Formula; Space group; System; Functional; Result; experiment
Zn2OH(OH); Pmn2_1; -; an optimally tuned hybrid with spin-orbit coupling; computed band-gap energy 4.2 eV; -
IrAsSe; Pca21; -; r2SCAN+rVV10; formation energy from the elements -0.6 eV per atom; -
KPa2ScP4; R-3m; (0001) surface, another cut; r²SCAN; specific surface energy 0.8 J m⁻²; -
ZnInGaSnN4; I-4; -; r²SCAN; bulk modulus B0 159 GPa; -
Ti2FeAl3; P6_3/mmc; -; r²SCAN; mean atomic volume 15 Å^3/atom; -
alpha-Mg2V2O7; -; -; r²SCAN; net magnetization 0.0 μB/atom; -
TaO(PO4); Pnma; -; r²SCAN; net magnetization 0.0 μB/atom; -
GeSi2; Cmcm; -; r²SCAN; bulk modulus B0 89 GPa; -
KCuZrS3; P2_1/m; -; HSE06; computed band-gap energy 1.4 eV; KCuZrS3 (Cmcm): optical gap 1.4 eV (at an unstated temperature, by diffuse reflectance, on a powder)
VSeS; Imma; (110) surface; r²SCAN; specific surface energy 0.2 J m⁻²; -
SrAg35; P-6m2; -; r²SCAN; "ρ 10.00 g/cc; energy relative to the most stable decomposition products 42 meV/atom; atomization energy per atom 2.83 eV per atom; N(EF) 0.27 per eV per atom"; -
Al23O7; P3m1; -; r2SCAN+rVV10; formation energy from the elements -1.2 eV per atom; -